Relaxed structures from a DFT study of Bi on Te's site in As2Te3 (C2/m)

They can include metastable forms and reference structures, such as a clean host or a free molecule. Learned potentials proposed many of the starting structures, and made any amorphous part.

A periodic cell (As20BiTe29, charge +1), relaxed in DD-RSH-CAM:
50
Lattice="-0.8559 0 9.9521 7.3066 -10.0542 0.0239 7.3066 10.0542 0.0239" pbc="T T T"
Te 5.357 -6.017 0.348
Te 5.348 -1.988 0.362
Te 12.503 0 0.395
Te 5.349 1.99 0.363
Te 5.354 6.018 0.35
As 10.138 -4.057 1.409
As 2.858 -2.025 1.422
As 10.082 -0.003 1.446
As 2.858 2.024 1.422
As 10.142 4.053 1.409
Te 7.462 -8.064 2.686
Te 7.462 8.063 2.686
Te 7.505 -4.033 2.795
Te 7.511 4.032 2.794
Te 3.633 -4.037 3.311
Te 11.043 -2.033 3.329
Te 11.046 2.031 3.328
Te 3.629 4.036 3.311
Te 3.597 -0.001 3.399
Te 7.363 -0.001 3.514
As 8.46 -6.093 4.203
As 1.123 -0.002 4.193
As 8.463 6.091 4.203
As 8.716 -2.273 4.435
As 8.72 2.271 4.434
As 5.187 -2.233 5.666
As 5.194 2.231 5.667
As 5.306 -6.07 5.822
As 12.744 0 5.824
As 5.309 6.067 5.824
Bi 6.739 -0.004 6.464
Te 10.233 0.001 6.497
Te 10.098 -4.058 6.588
Te 2.761 -2.023 6.572
Te 2.765 2.023 6.569
Te 10.095 4.058 6.588
Te 6.299 -8.034 7.348
Te 6.252 -4.052 7.306
Te 6.256 4.048 7.309
Te 6.297 8.032 7.35
As 3.5 0 8.497
As 3.576 -3.967 8.628
As 10.799 -2.044 8.568
As 10.799 2.04 8.566
As 3.575 3.966 8.626
Te 8.34 -6.046 9.627
Te 8.306 -2.009 9.588
Te 1.1 -0.001 9.571
Te 8.308 2.006 9.59
Te 8.341 6.042 9.628

A periodic cell (As20BiTe29, net moment 1 μB), relaxed in DD-RSH-CAM with forces of up to 0.13 eV/Å left:
50
Lattice="-0.8559 0 9.9521 7.3066 -10.0542 0.0239 7.3066 10.0542 0.0239" pbc="T T T"
Te 5.373 -6.007 0.365
Te 5.366 -1.978 0.389
Te 12.65 0.007 0.36
Te 5.352 2.012 0.391
Te 5.365 6.03 0.361
As 2.788 -1.937 1.333
As 2.783 1.925 1.339
As 10.128 -0.012 1.407
As 10.177 -4.131 1.49
As 10.182 4.11 1.486
Te 7.388 -8.058 2.713
Te 7.458 -4.06 2.716
Te 7.441 -0.009 2.717
Te 7.464 4.043 2.711
Te 7.393 8.035 2.71
Te 3.607 -4.004 3.356
Te 10.916 -2.037 3.402
Te 3.531 -0.022 3.371
Te 10.912 2.019 3.401
Te 3.597 3.963 3.365
As 8.434 -6.077 4.214
As 8.43 -2.022 4.195
As 1.05 -0.008 4.167
As 8.427 2.013 4.193
As 8.444 6.066 4.21
As 5.312 -6.045 5.775
As 12.539 0.006 5.783
As 5.312 6.053 5.77
As 5.501 -2.054 5.858
As 5.518 2.064 5.854
Te 2.985 -1.987 6.545
Te 2.995 2.011 6.528
Te 10.128 -4.04 6.595
Te 10.048 0.015 6.617
Te 10.132 4.064 6.604
Te 6.245 -8.062 7.269
Te 6.329 -4.081 7.329
Te 6.33 4.101 7.332
Te 6.244 8.073 7.264
Bi 6.519 0.012 7.512
As 3.572 -3.993 8.53
As 3.567 4.009 8.524
As 10.838 -2.021 8.6
As 3.856 0.013 8.559
As 10.847 2.032 8.599
Te 1.061 -0.012 9.536
Te 8.353 -6.064 9.585
Te 8.353 6.034 9.581
Te 8.331 -2.054 9.661
Te 8.33 2.021 9.658

A periodic cell (As20BiTe29, charge -1), relaxed in DD-RSH-CAM:
50
Lattice="-0.8559 0 9.9521 7.3066 -10.0542 0.0239 7.3066 10.0542 0.0239" pbc="T T T"
Te 5.373 -6.01 0.361
Te 5.372 -2.002 0.374
Te 12.636 -0.001 0.382
Te 5.371 2.001 0.374
Te 5.373 6.009 0.36
As 2.798 -1.911 1.315
As 2.796 1.908 1.313
As 10.109 -0.001 1.399
As 10.209 -4.134 1.51
As 10.209 4.13 1.512
Te 7.389 -8.037 2.711
Te 7.478 -4.074 2.74
Te 7.425 -0.001 2.732
Te 7.478 4.071 2.739
Te 7.39 8.034 2.711
Te 3.628 -3.979 3.366
Te 10.917 -2.03 3.413
Te 3.541 -0.002 3.378
Te 10.915 2.026 3.414
Te 3.628 3.975 3.365
As 1.048 -0.001 4.15
As 8.47 -6.092 4.223
As 8.429 -2.026 4.204
As 8.427 2.021 4.204
As 8.47 6.088 4.224
As 5.276 -6.063 5.771
As 5.532 -2.054 5.846
As 12.51 0 5.793
As 5.533 2.051 5.845
As 5.274 6.061 5.77
Te 2.998 -1.999 6.498
Te 2.999 1.998 6.496
Te 10.1 -4.036 6.617
Te 10.026 0 6.623
Te 10.101 4.034 6.618
Te 6.235 -8.07 7.258
Te 6.323 -4.102 7.308
Te 6.322 4.098 7.307
Te 6.234 8.066 7.256
Bi 6.55 -0.003 7.527
As 3.549 -3.987 8.485
As 3.549 3.983 8.485
As 10.832 -2.032 8.618
As 3.879 -0.001 8.568
As 10.834 2.03 8.621
Te 1.062 -0.003 9.525
Te 8.362 -6.066 9.586
Te 8.362 6.061 9.587
Te 8.324 -2.051 9.677
Te 8.326 2.046 9.678
